{"formula": "LiAuTe", "sg": "Cmcm, No. 63", "xc": "HSE06", "computed smallest direct gap [eV]": 2.57}
{"formula": "UOI4", "sg": "I4/m, No. 87", "xc": "r2SCAN", "best-axis power factor S²σ at optimal electron doping at 600 K for a relaxation time of 10 fs [μW/(cm K²)]": 13.1, "peak thermoelectric power factor (PF) for holes along the most favourable axis at 600 K with a constant relaxation time of 10 fs [μW/(cm K²)]": 27.2, "inertial (conductivity) effective mass at 600 K with 10²⁰ electrons/cm³ [m0]": 12.46, "transport effective mass of holes for p = 10²⁰ cm⁻³ at 600 K [m0]": 1.56, "two-signed Seebeck coefficient S (T = 600 K) [μV K⁻¹]": -133}
{"formula": "Hg4TaCl6", "sg": "Cmcm", "xc": "r²SCAN+rVV10", "magnetic moment [μB/atom]": 0.00}
{"formula": "LaScS3", "sg": "Cmcm, No. 63", "case": "start: r²SCAN", "xc": "G0W0 from r²SCAN", "min. E_g^dir (G0W0, r2SCAN start) [eV]": 2.17, "G₀W₀/r²SCAN gap difference E_g(direct) − E_g(fundamental) [eV]": 0.45}
{"formula": "BaSn2(BO3)2", "sg": "P-3, No. 147", "xc": "r2SCAN", "formation energy from the elements [eV per atom]": -2.34}
{"formula": "AgInTeS", "sg": "I212121, No. 24", "xc": "r²SCAN+rVV10", "magnetic moment [μB/atom]": 0.00}
{"formula": "cubic perovskite sodium antimonate", "xc": "r2SCAN", "static dielectric constant κ": 27.4}
{"formula": "BaCo2P2", "sg": "I4/mmm", "xc": "r²SCAN+rVV10", "remark": "the magnetic order is undecided", "magnetic moment [μB/atom]": 0.20}
{"formula": "K2HgSnTe4", "sg": "I-42m, No. 121", "xc": "r²SCAN+rVV10 with independent particles and HSE06's gap", "IPA optical dielectric constant": 8.32, "variation of the optical absorption onset with polarisation [eV]": 0.44, "theoretical maximum solar cell efficiency for a film 500 nm thick [%]": 20.2, "α(589 nm) [per μm]": 10.69}
{"formula": "3R-gallium selenide", "expt.": "GaSe (hexagonal, layered): density 5.03 g/cm³", "xc": "r2SCAN", "calculated density [g/cm^3]": 4.80, "decomposition energy ΔE_d (compound minus competing phases) [meV per atom]": -95, "cohesive energy (E_coh) [eV per atom]": 3.38}
{"formula": "dicalcium silicide (Ca2Si)", "sg": "Fm-3m, No. 225", "expt.": "Ca2Si (Pnma): refractive index 3.53 (film, transmission and reflection spectra)", "xc": "HSE06, of the electrons alone, at long wavelengths", "birefringence Δn": 0.000, "refr. index": 3.040}
{"formula": "KThSe4", "sg": "Cmmm, No. 65", "xc": "r²SCAN+rVV10", "computed VBM–CBM gap [eV]": 0.00}